First-principles data

formula; space group; system; lab value; method; remark; result
Sr2HfTiO6; I4/m; Bi_Ti center, substitution level 1/4; -; PBEsol; -; "unit-cell edge length a 5.697 Å; unit-cell parameter c 8.044 Å; mean dopant–neighbour distance over the 6 closest atoms 2.164 Å; per-atom volume change ΔV/V0 3.504 %"
EuS (001); Fm-3m; film thickness 8.6 Å; -; PBE; -; maximum local spin moment 6.780 μ_B
Li2FeNiO4 (100); I-4m2; film thickness 3.9 Å; -; LDA; -; magnetic moment 0.37 Bohr magnetons per atom
Ni2SbTe2; P63/mmc; sheet, 1 layer; -; rev-vdW-DF2; -; ΔEf -0.19 eV atom⁻¹
Si3C; P-4m2; V_Si^{×} center (next to 4 Si), cell size N_atoms = 32; -; GFN1-xTB (tight binding); -; N(E) within ~0.4 eV of EF 0.079 states/eV per atom
NaLi3H8O4Cl4; C2/m; -; -; PBE; -; ΔEf -1.36 eV atom⁻¹
Janus SnSSe; P3m1; two-dimensional crystal, 4-layer-thick film; -; PBE+D3(BJ); -; "mean NN distance 2.639 Å; separation of the outermost nuclei along the surface normal 20.88 Å; average interlayer distance d 5.934 Å"
wolframite-type ScTaO4; P2/c; (001) surface, 10.2 Å film; -; PBEsol; -; EA 3.45 eV
CoCuAl2; P4/mmm; neutral Al vacancy, 32-atom cell; -; PBEsol; -; N(E) within ~0.4 eV of EF 0.459 states/eV per atom
K2NaSbS4; I-42m; -; -; PBE+D4; -; computed band gap 1.93 eV
antifluorite Rb2Se; Fm-3m; (110) surface, 23.0 Å film; -; MACE-MPA-0 (machine-learned potential); -; E_surf 0.20 J m⁻²
Pb4SnS5 (010); Immm; film thickness 8.7 Å; -; r2SCAN; -; "mean NN distance 2.864 Å; vertical distance between the film's topmost and bottommost nuclei 5.780 Å; minimum nearest-neighbour distance 2.814 Å"
TaNbC2; P1; Ti_Nb center (site 2 of 3), substitution level 1/6; -; PBEsol; -; N(E) within ~0.4 eV of EF 0.333 states/eV per atom
CoNiSi4 (110); I4_1/amd; film thickness 3.8 Å; -; PBE; -; work function φ 4.64 eV
LaCuOTe (100); P4/nmm; film thickness 8.4 Å; -; PBE; -; IP 3.16 eV
Bi3SbS2Te4; Cm; Te_Bi^{×} center (site 1 of 3), cell size N_atoms = 30; -; rev-vdW-DF2; doubtful; "net spin magnetisation per cell 0.333 μ_B; maximum local spin moment 0.062 μ_B"
hcp Li; P63/mmc; (0001) surface, 10.2 Å film; -; LDA; doubtful: it includes the strain energy of another functional's geometry; E_surf 0.55 J m⁻²
beta-GaS; P63/mmc; Sn substituting for Ga, under +1% of biaxial strain in the (0001) plane, 1 in 16; undoped GaS (P63/mmc): band gap = 2.5 eV; PBE+D3(BJ); doubtful; computed widest DOS gap near the Fermi level EF 0.794 eV
Pt6GeGaSi; P-6; -; -; optB88-vdW; doubtful: the cell and its end members may not have kept one structure; ΔE_mix vs. P-6 Pt6GeSi2 and P-6 Pt6GeGa2 -11.55 meV per atom
NaBiS2 (11-20); R-3m; film thickness 4.0 Å; NaBiS2 (alloy, Fm-3m): band gap = 1.4 eV (nanostructure, optical absorption); PBEsol; -; computed band gap 2.30 eV
In3AlGaN2As3 (010); Cm; film thickness 7.8 Å; -; PBE; -; IP 5.01 eV
Ge (110); Ia-3; 4.9 Å film with H-terminated surfaces; -; PBEsol; -; IP 4.83 eV
beta-MoSi2 (11-20); -; film thickness 8.4 Å; MoSi2 (I4/mmm): work function = 4.73 eV; PBE; -; work function φ 4.34 eV
SiGe (100); Pmma; 11.9 Å film with H-terminated surfaces; -; revPBE; -; IP 4.46 eV
GaAlSe3; Cc; -; -; HSE06@PBE; -; computed band gap 2.15 eV
La3Sc (100); Imm2; film thickness 9.0 Å; -; r2SCAN; -; N(E) within ~0.2 eV of EF 1.557 states/eV per atom
ScNbB4; Pmmm; -; -; PBE; -; N(E) within ~0.4 eV of EF 0.133 states/eV per atom
zinc-blende InSb; F-43m; (110) surface, 9.2 Å film; bulk InSb (cubic, F-43m): band gap = 0.18 eV (300 K); r2SCAN; -; computed lowest direct band-gap energy E_dir 1.081 eV
Y2Ru3Ni; R-3m; -; -; PBE; -; N(E) within ~0.4 eV of EF 0.860 states/eV per atom
Cr2TiS4 (001); C2/m; film thickness 5.3 Å; -; AM05; doubtful: it includes the strain energy of another functional's geometry; E_surf 0.37 J m⁻²
YNbO4; P21; (001) surface, 10.6 Å film; -; PBE; -; EA 0.90 eV
filled skutterudite LaFe4Sb12; -; -; -; PW91; doubtful; "N(E) within ~0.4 eV of EF 0.353 states/eV per atom; degree of spin polarisation around EF -33.07 %"